{"compound": "2H-BaCoO3", "space_group": "P63/mmc", "method": "GGA-PBEsol", "cell volume per atom [Å3/atom]": 12.7, "experimental value": "BaCoO3 (P-6m2): volume 13.11 Å³/atom (diffraction)"}
{"compound": "W2GeSi3", "space_group": "Amm2", "method": "PET-MAD-S 1.6 (machine-learned potential)", "cell volume per atom [Å3/atom]": 13.8}
{"compound": "ordered Ga0.75Al0.25As", "space_group": "#6", "method": "GGA-PBEsol", "cell volume per atom [Å3/atom]": 22.7}
{"compound": "Pt6AgAu5", "space_group": "I4mm", "method": "EAM (force field)", "cell volume per atom [Å3/atom]": 16.0}
{"compound": "YLuS3", "space_group": "#155", "method": "MACE-MPA-0 (machine-learned potential)", "cell volume per atom [Å3/atom]": 24.7}
{"compound": "Sr2ZrTiO6", "space_group": "#225", "method": "MACE-MPA-0 (machine-learned potential)", "cell volume per atom [Å3/atom]": 13.5}
{"compound": "Sr2Hf2Pb2Bi", "space_group": "#9", "method": "AM05", "cell volume per atom [Å3/atom]": 29.6}
{"compound": "Cd2Sn2As3P", "space_group": "#5", "method": "PET-OMAD-S (machine-learned potential)", "cell volume per atom [Å3/atom]": 27.2}
{"compound": "Al3Ga3P2As3Sb", "space_group": "#8", "method": "GGA-PBEsol", "cell volume per atom [Å3/atom]": 22.8}
{"compound": "Ga2AlSb3", "space_group": "P3m1", "method": "PET-MAD-S 1.6 (machine-learned potential)", "cell volume per atom [Å3/atom]": 29.1}
{"compound": "TlAg", "space_group": "#221", "method": "GGA-PBE", "cell volume per atom [Å3/atom]": 23.9}
{"compound": "ordered Sc0.8Al0.2N", "space_group": "#12", "method": "MACE-MPA-0 (machine-learned potential)", "cell volume per atom [Å3/atom]": 10.9}